First-principles data

clinopyroxene LiCrGe₂O₆ (#14)
functional: HSEsol
spin magnetic moment of Cr: 2.38 Bohr magnetons
lab value: ordered moment = 2.33 μB (monoclinic pyroxene, low-temperature, powder, for Cr, neutron diffraction)

A15 Cr3Ga (Pm-3n)
functional: r²SCAN+D3
spin magnetic moment of Cr: 2.89 Bohr magnetons

Cr3C2 (Pnma)
functional: optB88-vdW
spin magnetic moment of Cr: 0.00 Bohr magnetons
spin magnetic moment of C: 0.00 Bohr magnetons

Cr₃B₄ (#71)
functional: vdW-DF-cx
spin magnetic moment of Cr: 0.00 Bohr magnetons